Calculated properties

DFT-r2SCAN predicts that a sheet of LaYGeI2 has a mean electron effective mass of 0.30 m_e.

DFT-PBE predicts that rhombohedral perovskite potassium metaniobate has a bulk modulus of 100 GPa. As measured, KNbO3 (Amm2) has a bulk modulus of 142 GPa (high-pressure X-ray diffraction).

vdW-DF-cx predicts that tetragonal Cu₂TlSe₂ [I4/mmm, no. 139] has a volume of 21 Å³/atom.

DFT-PBE predicts that trigonal Ge₂Au₂Te₅ [P3m1, no. 156] (P3m1 chemical order, 43% hetero-pairs) has a calculated band gap of 0.0 eV.

HSE03 gives monoclinic ordered Zr₀.₂₅Ti₀.₇₅O₂ [P2/m, no. 10] a calculated smallest direct gap of 3.261 eV.

EAM (force field) predicts that monoclinic Ti₂TaCo₃ [Cm, no. 8] (remark: without LO-TO splitting) has a highest zone-center phonon frequency of 334 cm-1.

SevenNet-0+D3(BJ) (machine-learned potential) predicts that monoclinic ordered In₀.₅Ga₀.₅P₀.₂₅Sb₀.₂₅As₀.₅ [C2, no. 5] (+0.5% axial strain in the [010] direction) has a volume of 26 Å³/atom.

DFT-PBEsol predicts that orthorhombic IrSbS [Pca2₁, no. 29] has a lattice constant a of 6.034 Å, a lattice constant b of 6.022 Å, a lattice constant c of 6.032 Å, a density of 10.48 g/cm³ and a mean distance to the nearest neighbour of 2.441 Å. When IrSbS (Pca21) is measured, a = 6.025, b = 6.025, c = 6.025 Å (diffraction, on the paper's own axes). When IrSbS (pyrite type, P213) is measured, the density is 10.45 g/cm³ (298 K, ordered, X-ray density).

DFT-PBE predicts that tetragonal RhCuAl₄ [I422, no. 97] (+2% axial strain in the [110] direction) has a mean transverse strain of -0.613 %.

DFT-PBEsol predicts that rutile TaO2 [P42/mnm] (at 6 GPa) has a lattice constant a of 4.923 Å, a lattice constant c of 2.832 Å, a density of 10.31 g/cm³, a mean distance to the nearest neighbour of 1.992 Å, a shortest distance from Ta to its first shell of neighbours of 1.992 Å and a longest distance from Ta to its first shell of neighbours of 2.055 Å. In the lab, TaO2 (tetragonal, P42/mnm) at ambient pressure shows a = 4.709, c = 3.065 Å and a density of 10 g/cm³ (298 K).

HSE06@PBE gives monoclinic ordered Ge₀.₅Sn₀.₂₅Si₀.₂₅O₂ [Pm, no. 6] (biaxial ε_∥ = +1%, (001) plane) a calculated smallest direct gap of 3.450 eV.

EAM (force field) gives trigonal PdFe [P-3m1, no. 164] an elastic constant C44 of 38.13 GPa, a Poisson's ratio (Hill average) of 0.356, a longitudinal speed of sound in a polycrystal of 4.582 km/s, a transverse speed of sound in a polycrystal of 2.166 km/s and an elastic Debye temperature of 305.3 K.

DFT-PBE predicts that monoclinic Pt₃RuGe₂Si₂ [Pm, no. 6] has a density of states within about 0.2 eV of the Fermi level of 0.219 states/eV per atom.

BLYP predicts that tetragonal Zn₂PCl [P-4m2, no. 115] (with the lattice vectors of Ni₂PCl) has a lowest optical phonon at the zone centre (negative if imaginary) of -70.51 cm⁻¹.

DFT-PBEsol gives hexagonal InScO₃ [P6₃/mmc, no. 194] a density of 5.398 g/cm³, a mean distance to the nearest neighbour of 2.082 Å, a lattice constant a of 3.431 Å, a lattice constant c of 12.54 Å and a mean distance from the Sc site to its 5 nearest neighbours of 2.032 Å.

DFT-PBEsol predicts that wurtzite magnesium monosulfide [P6₃mc, no. 186] has a formation energy of -1.4 eV/atom. As measured, MgS (Fm-3m) has a formation enthalpy of -346 kJ/mol (298.15 K).